{"compound": "As2 Mg3 P2 Sb2", "space_group": "Cmm2, #35", "method": "LDA", "density of states within about 0.2 eV of the Fermi energy [states/eV per atom]": 0.243}
{"compound": "SnPbGe2", "space_group": "P-4m2", "method": "MACE-MPA-0 (machine-learned potential)", "incompressibility [GPa]": 36}
{"compound": "Li1 Mg10 Pb1", "space_group": "P-62m, #189", "method": "PET-OMat-S (machine-learned potential)", "incompressibility [GPa]": 32}
{"compound": "Cd2 S3 Zn1", "space_group": "P3m1, #156", "method": "GGA-PBEsol", "mean atomic volume [Å3/atom]": 22.9}
{"compound": "InGaP2", "space_group": "Pmn21", "system": "+4.5% shear strain between [001] and [100]", "method": "GFN1-xTB (tight binding)", "strain energy per atom [meV atom⁻¹]": 4.057, "shear stress [GPa]": 1.197}
{"compound": "rhombohedral Al4C3", "space_group": "R-3m", "system": "+1% uniaxial strain along [0001]", "method": "GGA-PBEsol", "lattice parameter a [Å]": 3.335, "lattice parameter c [Å]": 25.24, "density ρ [g/cm^3]": 2.951, "mean nearest-neighbor separation [Å]": 1.974, "minimum first-shell distance around C [Å]": 1.933, "longest C bond length in the first coordination shell [Å]": 2.192, "experiment": "unstrained Al4C3 (R-3m): a = 3.33, c = 24.89 Å (X-ray diffraction); unstrained Al4C3 (hexagonal, R-3m): density 2.99 g/cm³"}
{"compound": "Gd3CoAu2Cu3", "space_group": "R-3", "method": "PBE+U", "magnetic moment per atom [μB per atom]": 2.32}
{"compound": "Pb2 S2 Se1 Sn2 Te1", "space_group": "Pmm2, #25", "system": "under biaxial strain of +3% in the (001) plane", "method": "GGA-PBE", "lattice parameter a [Å]": 4.411, "unit cell dimension b [Å]": 6.339, "lattice parameter c [Å]": 17.80, "density ρ [g/cm^3]": 6.157, "mean nearest-neighbor separation [Å]": 2.933, "minimum first-shell distance around Se [Å]": 3.043}
{"compound": "Be1 S4 Zn3", "space_group": "P3m1, #156", "method": "GGA-PBEsol", "C13 [GPa]": 47.70, "C33 [GPa]": 169.5, "C44 [GPa]": 32.13}
{"compound": "N5 Nb3 Ru2", "space_group": "R-3m, #166", "method": "PET-OMAD-S (machine-learned potential)", "mean atomic volume [Å3/atom]": 10.1}
{"compound": "Cu1 F1 N1 Sc1", "space_group": "P3m1, #156", "method": "WC", "formation enthalpy [eV per atom]": -1.58}
{"compound": "KLuS2", "space_group": "R-3m", "method": "GGA-PBEsol", "remark": "without LO-TO splitting", "highest Γ-point phonon frequency [cm⁻¹]": 281, "experiment": "highest zone-centre phonon 287 cm⁻¹ (single crystal, 300 K, Raman)"}
{"compound": "N5 Ta2 Ti2 Zr1", "space_group": "R3m, #160", "method": "PET-MAD-S 1.6 (machine-learned potential)", "GH [GPa]": 120.3, "E_VRH [GPa]": 309.2, "C11 [GPa]": 370.4, "C12 [GPa]": 139.6, "C13 [GPa]": 191.0, "C33 [GPa]": 378.1}
{"compound": "Br1 Co2 P1", "space_group": "P-6m2, #187", "method": "r²SCAN", "mean carrier speed at the Fermi energy [10⁵ m/s]": 2.143}
{"compound": "ordered Ga0.375Al0.625As", "space_group": "P3m1, #156", "system": "under biaxial strain of -1.2% in the (11-20) plane", "method": "rSCAN", "theoretical bandgap energy [eV]": 1.25}
{"compound": "wakefieldite (YVO4)", "system": "uniaxial [110] strain of -1.5%", "method": "GGA-PBEsol", "lattice parameter a [Å]": 7.096, "lattice parameter c [Å]": 6.252, "density ρ [g/cm^3]": 4.302, "mean nearest-neighbor separation [Å]": 1.805, "minimum first-shell distance around V [Å]": 1.709, "longest V bond length in the first coordination shell [Å]": 1.709, "experiment": "unstrained YVO4 (I41/amd): density 4.23 g/cm³ (single crystal, 300 K); unstrained YVO4 (zircon type, I41/amd): a = 7.123, c = 6.292 Å"}
{"compound": "ScAl3O6", "space_group": "R3", "method": "GGA-PBEsol", "formation enthalpy [eV per atom]": -3.16}
{"compound": "1T-HfS2", "space_group": "P-3m1, #164", "system": "under biaxial strain of -1% in the (0001) plane", "method": "PBE+D3(BJ)", "lattice parameter a [Å]": 3.562, "lattice parameter c [Å]": 5.776, "density ρ [g/cm^3]": 6.347, "mean nearest-neighbor separation [Å]": 2.528, "minimum first-shell distance around S [Å]": 2.528, "longest S bond length in the first coordination shell [Å]": 2.528, "experiment": "unstrained HfS2 (1T layered, P-3m1): a = 3.63, c = 5.86 Å; unstrained HfS2 (P-3m1): density 6.03 g/cm³"}
{"compound": "C1 Nb1 Ta1", "space_group": "P3m1, #156", "system": "under biaxial strain of +1.5% in the (0001) plane", "method": "LDA", "mean atomic volume [Å3/atom]": 13.8}
{"compound": "Al2 Ga1 N3", "space_group": "Cmc2_1, #36", "system": "under biaxial strain of -0.8% in the (001) plane", "method": "GGA-PBEsol", "remark": "without LO-TO splitting", "highest Γ-point phonon frequency [cm⁻¹]": 797}
{"compound": "TiO2", "space_group": "Fd-3m", "system": "+0.75% biaxial strain in the (001) plane", "method": "HSE06", "theoretical bandgap energy [eV]": 4.99, "experiment": "unstrained TiO2 (phase not stated): band gap 3.2 eV"}
{"compound": "As4 Ga3 In3 N2", "space_group": "Pm, #6", "method": "MACE-MPA-0 (machine-learned potential)", "GH [GPa]": 28.16, "E_VRH [GPa]": 73.98}
{"compound": "Hf1 Si4 Ti1 V2", "space_group": "Pmmm, #47", "method": "r²SCAN", "remark": "doubtful: it includes the strain energy of another functional's geometry", "formation enthalpy [eV per atom]": -0.35}
{"compound": "Hf1 Mo1 N3 Zr1", "space_group": "P3m1, #156", "system": "under biaxial strain of +2.4% in the (0001) plane", "method": "optB88-vdW", "density of states within about 0.4 eV of the Fermi energy [states/eV per atom]": 0.423}
{"compound": "Co1 Mo2 Ni2", "space_group": "I4mm, #107", "method": "AM05", "remark": "doubtful: it includes the strain energy of another functional's geometry", "formation enthalpy [eV per atom]": 0.07}
{"compound": "As1 Ga6 P4 Sb1", "space_group": "Cm, #8", "method": "SevenNet-0 (machine-learned potential)", "formation enthalpy [eV per atom]": -0.34}
{"compound": "Cd1 La1 Pd1", "space_group": "P-62m, #189", "method": "r²SCAN", "density of states within about 0.2 eV of the Fermi energy [states/eV per atom]": 0.644}
{"compound": "Ca5Fe4NO13", "space_group": "Pm", "method": "r²SCAN", "maximum local spin moment [μ_B]": 4.000}
{"compound": "Si8 Ta1 Ti3", "space_group": "Cm, #8", "system": "uniaxial [010] strain of +2.4%", "method": "SevenNet-l3i5 (machine-learned potential)", "strain energy per atom [meV atom⁻¹]": 3.894, "uniaxial tensile stress (negative in compression) [GPa]": 3.611}
{"compound": "Al2 Cd3 O8 Si1", "space_group": "Cm, #8", "method": "LDA", "formation enthalpy [eV per atom]": -2.29}
{"compound": "Pd3 Rb2 Se4", "space_group": "Fddd, #70", "system": "uniaxial [010] strain of +0.5%", "method": "GGA-PBEsol", "mean atomic volume [Å3/atom]": 26.3}
{"compound": "Ag2 Ni1 Sn1", "space_group": "P4/nmm, #129", "system": "under biaxial strain of -4.5% in the (001) plane", "method": "GGA-PBEsol", "εzz (z normal to the (001) plane) [%]": 8.446}